Simulation summary

Within r2SCAN, SnNb$_{2}$TaC$_{2}$ [P6$_{3}$/mmc, hexagonal] is found to have an E$_{form}$ of -0.55 eV atom⁻¹.
Within r2SCAN+rVV10, RbSr6N12 [I4/mmm] is found to have an E$_{form}$ of -0.65 eV atom⁻¹.
Within r2SCANh, ZnBeTe2 [I-42d] is found to have an E$_{form}$ of -0.56 eV atom⁻¹.
Within HSE06+D3, Bi3Al3W2Se13 [P312] (no spin) is found to have an E$_{form}$ of -0.58 eV atom⁻¹.
Within r2SCAN+rVV10, Pb$_{3}$Zr$_{5}$ [P6$_{3}$/mcm, hexagonal] is found to have an E$_{form}$ of -0.40 eV atom⁻¹. Experimentally, it has a formation enthalpy of -404 kJ/mol (give or take 0.032, by direct synthesis calorimetry).
Within r2SCAN, Bi$_{3}$Tl$_{2}$Te$_{5}$ [R-3m, rhombohedral] is found to have an E$_{form}$ of -0.27 eV atom⁻¹.
Within r2SCAN+rVV10, ferrotapiolite (iron(II) tantalate) is found to have an E$_{form}$ of -2.78 eV atom⁻¹.
Within r2SCAN, TaZr$_{17}$Zn$_{17}$N$_{36}$ [Cm, monoclinic] is found to have an E$_{form}$ of -1.08 eV atom⁻¹.
Pd$_{2}$CaO$_{5}$ [Pbam, orthorhombic] was studied in r2SCAN, where its E$_{form}$ equals -1.20 eV atom⁻¹.
Within r2SCAN, Ni$_{7}$Hf$_{3}$ [P-1, triclinic] is found to have an E$_{form}$ of -0.46 eV atom⁻¹.
WSb$_{2}$O$_{6}$ [P2$_{1}$/c, monoclinic] was studied in r2SCAN, where its E$_{form}$ equals -1.83 eV atom⁻¹.
In4TiO8 [R3] was studied in r2SCAN, where its E$_{form}$ equals -2.13 eV atom⁻¹.
WMgPbCaO$_{6}$ [Pc, monoclinic] was studied in r2SCAN+rVV10, where its E$_{form}$ equals -2.59 eV atom⁻¹.
Within r2SCAN, Ti$_{29}$N$_{31}$ [P-1, triclinic] is found to have an E$_{form}$ of -1.91 eV atom⁻¹.
Within r2SCAN, YCa$_{3}$LiO$_{5}$ [C2, monoclinic] is found to have an E$_{form}$ of -3.17 eV atom⁻¹.
ScSiTe$_{3}$ [R-3, rhombohedral] was studied in r2SCAN+rVV10, where its E$_{form}$ equals -0.81 eV atom⁻¹.
Within r2SCAN, o-phosphorus pentoxide is found to have an E$_{form}$ of -2.11 eV atom⁻¹. As measured, P2O5 (Fdd2) has a formation enthalpy of -3096 kJ/mol for P4O10 (orthorhombic, 298 K).
Within r2SCAN, Co$_{2}$WTiGe$_{2}$ [I-42d, tetragonal] is found to have an E$_{form}$ of -0.39 eV atom⁻¹.
Within r2SCAN, AlSc$_{4}$N$_{3}$ [Pmmn, orthorhombic] is found to have an E$_{form}$ of -1.74 eV atom⁻¹.
Co$_{2}$FeB [Pnma, orthorhombic] was studied in r2SCAN, where its E$_{form}$ equals -0.18 eV atom⁻¹.
strontium ferrate(VI) [P2$_{1}$/c, monoclinic] was studied in r2SCANh, where its E$_{form}$ equals -1.75 eV atom⁻¹.
Within r2SCAN, Nd2MgNi2 [P4/mbm] is found to have an E$_{form}$ of -0.25 eV atom⁻¹.
LaNaSiO$_{4}$ [Pnma, orthorhombic] was studied in r2SCAN, where its E$_{form}$ equals -3.17 eV atom⁻¹.
Pt2Ti9N8 [I4/mmm] was studied in r2SCAN, where its E$_{form}$ equals -1.71 eV atom⁻¹.